Compound  Symmetry  System  Theory  Remark  Volume [Å³/atom]  experimental value
Zn5HgSe5Te  P3m1, no. 156  -  PET-OMat-S (machine-learned potential)  -  25.8  -
alpha-gallium(III) fluoride  -  -  DFT (PBEsol)  -  11.7  volume = 11.77 Å³/atom (293 K, diffraction)
CdMnPI  Cm, no. 8  (001) in-plane biaxial strain of -2%  DFT (PBEsol)  -  23.1  -
rock-salt HfN  Fm-3m  -  vdW-DF-cx  -  11.5  volume = 11.53 Å³/atom (diffraction)
In3As2Sb  P1, no. 1  -  DFT (PBEsol)  doubtful: it relaxed to a cell whose proportions differ from the given one's by over 8%  30.3  -
HfSTe  P-6m2, no. 187  -  PBE+D3(BJ)  -  24.5  -
wurtzite indium mononitride  -  -  DFT (PBE)  -  16.0  volume = 15.39 Å³/atom (diffraction)
La2FeAlO6  C2/m, no. 12  -  DFT (PBEsol)  -  11.4  -
KZnLaH6  P3m1  -  DFT (PBEsol)  -  10.8  -
zinc-blende SnGe  -  -  GFN1-xTB (tight binding)  -  28.3  -
Fe6PtNi  P4/mmm, no. 123  -  EAM (force field)  doubtful: it relaxed to a cell whose proportions differ from the given one's by over 8%  11.5  -
1T-platinum(IV) selenide  -  at p = 2 GPa  r²SCAN+rVV10  -  20.0  PtSe2 (P-3m1) at ambient pressure: volume = 20.18 Å³/atom (diffraction)
anatase-type tin(IV) oxide  -  -  rigid-ion Morse (force field)  -  13.2  SnO2 (P42/mnm): volume = 11.92 Å³/atom (diffraction)
Pb3Zr2TiO9  Pm  -2% biaxial strain in the (001) plane  SevenNet-0+D3(BJ) (machine-learned potential)  -  14.1  -
calcium difluoride (CaF2)  Fm-3m, no. 225  -  WC  -  13.2  volume = 13.59 Å³/atom (diffraction)
VSnS4  P3m1, no. 156  -  MACE-MPA-0+D3(BJ) (machine-learned potential)  -  19.7  -
LiIn5Te8  C2, no. 5  -  DFT (PBEsol)  -  34.1  -
Na2Au2TeSe  Amm2, no. 38  -  vdW-DF  -  27.2  -
HgCdSeTe  P3m1, no. 156  -  Stillinger-Weber (force field)  -  30.7  -
Sn3STe2  P-3m1  P-3m1 order with 33% unlike pairs  DFT (PBE)  -  30.0  -
CSi3  P-4m2, no. 115  -  DFT (PBEsol)  -  14.6  -
Pt3IrAl4  R3, no. 146  -2% uniaxial strain parallel to [0001]  r²SCAN+rVV10  -  14.2  -
nickel disilicide (NiSi2)  I4/mcm, no. 140  (001) in-plane biaxial strain of +1.6%  DFT (r2SCAN)  -  12.5  unstrained NiSi2 (Fm-3m): volume = 13.17 Å³/atom (diffraction)
Mg3In3Si2  Pm, no. 6  (001) in-plane biaxial strain of -1.2%  DFT (PBE)  -  22.7  -